tetragonal LiCuH$_{2}$ (P4/mmm) was studied in DFT (PBE), where its formation energy equals -0.10 eV/atom.
zinc-blende NbN (F-43m) was studied in DFT (PBE), where its density of states within about 0.2 eV of the Fermi level equals 0.706 states/eV per atom and its mean Fermi velocity equals 3.640 10⁵ m/s.
Ti2ZrTa2Si5 (R3m) was studied in PET-OMAD-S (machine-learned potential), where its elastic constant C44 equals 95.66 GPa.
trigonal lanthanum titanium trioxide (P$\bar{3}$m1) was studied in DFT (PBE), where its volume equals 13.4 Å³/atom. In experiments on LaTiO3 (Pm-3m), the volume is 12.05 Å³/atom (diffraction).
HfTiSi2 (Pmn21) (-1.5% biaxial strain in the (001) plane) was studied in DFT (PBE), where its lattice constant a equals 3.660 Å, its lattice constant b equals 6.614 Å, its lattice constant c equals 5.185 Å, its density equals 7.475 g/cm³, its mean distance to the nearest neighbour equals 2.515 Å and its shortest distance from Ti to its first shell of neighbours equals 2.552 Å.
Within DFT (PBEsol), trigonal Sr$_{2}$ZrHfS$_{6}$ (P$\bar{3}$m1) (pressurized to 4.5 GPa) is found to have a lattice constant a of 6.468 Å, a lattice constant c of 5.946 Å, a density of 4.914 g/cm³, a mean distance to the nearest neighbour of 2.637 Å and a mean distance from the Hf site to its 6 nearest neighbours of 2.484 Å.
Within DFT (PBEsol), tetragonal tantalum(IV) oxide (I4$_{1}$/amd) (at the lattice parameters of TiO$_{2}$) is found to have a calculated band gap of 0.00 eV. Experimentally, TaO2 (P42/mnm) has a band gap of 0.3 eV (film, spectroscopic ellipsometry).
niobium gallium carbide MAX phase was studied in DFT (PBEsol), where its formation energy equals -0.63 eV/atom.
Within DFT (PBEsol), orthorhombic TaRuIrCo (Pmmm) is found to have a formation energy of -0.39 eV/atom.
Within DFT (PBEsol), Ce2Zn17 (R-3m) (remark: doubtful: it includes the strain energy of another functional's geometry) is found to have a formation energy of -0.21 eV/atom.
Within DFT (PBE), cubic CaMg$_{7}$Sn$_{4}$ (P$\bar{4}$3m) is found to have a lowest optical phonon at the zone centre (negative if imaginary) of 56.08 cm⁻¹.
A sheet of ZnHgBr4 (+2.4% biaxial strain in its plane) was studied in SCAN, where its ionization energy equals 7.19 eV.
Within MACE-MPA-0 (machine-learned potential), rhombohedral MgNi$_{4}$S$_{6}$ (R$\bar{3}$) is found to have an elastic constant C44 of 25.65 GPa, a Poisson's ratio (Hill average) of 0.372, a longitudinal speed of sound in a polycrystal of 5.455 km/s, a transverse speed of sound in a polycrystal of 2.464 km/s and an elastic Debye temperature of 335.4 K.
Within DFT (r2SCAN), w-aluminium nitride is found to have a volume of 10.4 Å³/atom. In experiments on it, the volume is 10.43 Å³/atom (diffraction).
Within EAM (force field), tetragonal Fe$_{2}$CoNi (P4/mmm) (remark: doubtful: it relaxed to a cell whose proportions differ from the given one's by over 8%) is found to have a bulk modulus of 155 GPa.
rhombohedral Co$_{3}$RuGeSi$_{3}$ (R3) was studied in DFT (PBE), where its formation energy equals -0.48 eV/atom.